{"formula": "In3BN2P2", "sg": "Pm", "xc": "rSCAN", "DOS near EF (about ±0.2 eV) [states/eV per atom]": 0.061}
{"formula": "Sb3AsN4O4", "sg": "P1", "xc": "HSE06", "V/N [Å^3/atom]": 19.2}
{"formula": "Ag2HgGeSe2Te2", "sg": "Fmm2", "xc": "r2SCAN", "remark": "without LO-TO splitting", "top zone-centre optical mode [1/cm]": 241}
{"formula": "MgLa2GeO6", "sg": "R-3", "xc": "GW (G0W0 from HSE06)", "calculated direct band gap [eV]": 6.956}
{"formula": "Ag5Pd", "sg": "R32", "xc": "r2SCAN", "calculated band-gap energy [eV]": 0.00}
{"formula": "CaBiS2Br", "sg": "C2/m", "case": "(010)-plane biaxial strain: +1%", "xc": "GW (G0W0 from PBE)", "calculated direct band gap [eV]": 3.256}
{"formula": "Y2IrSi", "sg": "Amm2", "xc": "RPA@r²SCAN", "formation energy from the elements [eV atom⁻¹]": -0.90}
{"formula": "Ga2TeSe", "sg": "R3m", "case": "(0001)-plane biaxial strain: +3%", "xc": "HSE06+D3", "calculated direct band gap [eV]": 0.825, "energy difference ΔE with respect to the unstrained lattice [meV per atom]": 14.61, "mean in-plane stress (negative in compression) [GPa]": 2.740, "experiment": "GaTe0.5Se0.5 (alloy, monoclinic, C2/m): band gap = 1.8 eV (nanostructure, photoluminescence)"}
{"formula": "Ba2Sr2AsSe2I", "sg": "P2/m", "xc": "PBEsol", "electron effective mass [m₀]": 0.36}
{"formula": "WGe2", "sg": "P6222", "xc": "r2SCAN", "DOS near EF (about ±0.4 eV) [states/eV per atom]": 0.276, "largest normal-mode wavenumber at the simulation cell's Brillouin-zone center [1/cm]": 251.8}
{"formula": "Ti2NbSn", "sg": "Fm-3m", "xc": "PET-OMat-S (machine-learned potential)", "Hill shear modulus [GPa]": 40.12, "Hill-averaged Young's modulus [GPa]": 109.2, "C11 [GPa]": 168.1, "C12 [GPa]": 112.9, "C44 [GPa]": 51.51, "Poisson's ratio from the Hill-averaged bulk and shear moduli": 0.361}
{"formula": "Ir2AgZn3", "sg": "Cmmm", "xc": "r2SCAN", "formation energy from the elements [eV atom⁻¹]": -0.18}
{"formula": "Nb6NiPt", "sg": "Pm-3", "xc": "HSE06", "bulk modulus [GPa]": 212}
{"formula": "Sc4As3Se", "sg": "Cmmm", "xc": "HSE06", "V/N [Å^3/atom]": 20.3}
{"formula": "Ag3TeF", "sg": "R3", "xc": "AK13", "electron effective mass [m₀]": 0.51}
{"formula": "LaIn4AgS8", "sg": "R3m", "xc": "LC-ωPBE", "V/N [Å^3/atom]": 23.5}
{"formula": "MoS3", "sg": "P63", "xc": "HSE06", "remark": "without LO-TO splitting", "top zone-centre optical mode [1/cm]": 510}
{"formula": "BaSr2SnO", "sg": "P4/mmm", "xc": "MACE-MPA-0 (machine-learned potential)", "Hill shear modulus [GPa]": 31.17, "Hill-averaged Young's modulus [GPa]": 75.73, "C11 [GPa]": 79.54, "C12 [GPa]": 32.16, "C13 [GPa]": 22.91, "C33 [GPa]": 83.18}
{"formula": "InGa4AlN6", "sg": "P3m1", "xc": "r2SCAN", "unit-cell edge length a [angstrom]": 3.223, "lattice parameter c [angstrom]": 15.84, "calculated density [g/cm3]": 5.883, "average nearest-neighbor distance [angstrom]": 1.944}
{"formula": "MgMn4Se2Te3", "sg": "I-4m2", "xc": "PBEsol", "V/N [Å^3/atom]": 28.2}
{"formula": "Co2NiGe2", "sg": "R3m", "case": "+0.8% [11-20] uniaxial strain", "xc": "r2SCAN", "remark": "without LO-TO splitting", "top zone-centre optical mode [1/cm]": 279}
{"formula": "Pb2CdSn2S5", "sg": "R-3m", "xc": "PET-MAD-S 1.6 (machine-learned potential)", "lowest Γ-point phonon frequency excluding acoustic modes (imaginary reported as negative) [1/cm]": 30.06}
{"formula": "In2Te", "sg": "C2/m", "case": "-4.5% biaxial strain in the (001) plane, other dimensions held", "xc": "r2SCAN", "DOS near EF (about ±0.2 eV) [states/eV per atom]": 0.316}
{"formula": "Sr3Bi2Se6", "sg": "R-3m", "xc": "r²SCAN+D3(BJ)-ATM", "electron effective mass [m₀]": 0.30}